Calculated properties

Within HISS, CsCoO$_{2}$ (P4/nmm, tetragonal) (remark: not the ground state) is found to have a bulk modulus of 29 GPa. LiGeP (R3m) was studied in PET-OMat-S (machine-learned potential), where its bulk modulus equals 35 GPa. Within DFT (PBEsol), Sn3Pb2Si3 (P3m1) is found to have a bulk modulus of 48 GPa. When HfTiO4 (columbite-type (alpha-PbO2), disordered cations, Pbcn) is measured, the bulk modulus is 147 GPa (ceramic, 300 K, high-pressure x-ray diffraction). Within DFT (PBEsol), HfTiO4 (I41/amd) is found to have a bulk modulus of 210 GPa. CaAlF6 (Fm-3m) was studied in PET-MAD-S 1.6 (machine-learned potential), where its bulk modulus equals 64 GPa. Within DFT (PBEsol), Ni3PtSi8 (Pm-3m) is found to have a bulk modulus of 156 GPa. HfZrTi$_{2}$P$_{2}$ (I4mm, tetragonal) was studied in DFT (r2SCAN), where its bulk modulus equals 162 GPa. BaPbTe$_{2}$ (R$\bar{3}$m, rhombohedral) was studied in PET-OMat-S (machine-learned potential), where its bulk modulus equals 32 GPa. ordered Ba$_{0.5}$Ca$_{0.5}$As (P$\bar{6}$m2, hexagonal) was studied in DFT (PBEsol), where its bulk modulus equals 43 GPa. Within hybrid DFT (HSE06), Ca2CoPtN (P4/mmm) is found to have a bulk modulus of 93 GPa. AuCu2Sn (I-4m2) was studied in PET-OMat-S (machine-learned potential), where its bulk modulus equals 103 GPa. calcium chloride (CaCl$_{2}$) (Fm$\bar{3}$m, cubic) was studied in PET-OMAD-S (machine-learned potential), where its bulk modulus equals 43 GPa. Within DFT (PBEsol), Cu$_{5}$PdSn$_{2}$ (I4/mmm, tetragonal) is found to have a bulk modulus of 139 GPa. Within PET-OMAD-S (machine-learned potential), Cd$_{3}$HgS$_{3}$Te (R3m, rhombohedral) is found to have a bulk modulus of 53 GPa. Within DFT (PBEsol), ordered NaCl$_{0.5}$I$_{0.5}$ (I$\bar{4}$2d, tetragonal) is found to have a bulk modulus of 14 GPa. Mn$_{4}$Pd$_{3}$Cu (P4/mmm, tetragonal) was studied in PET-OMat-S (machine-learned potential) (remark: not the ground state), where its bulk modulus equals 121 GPa.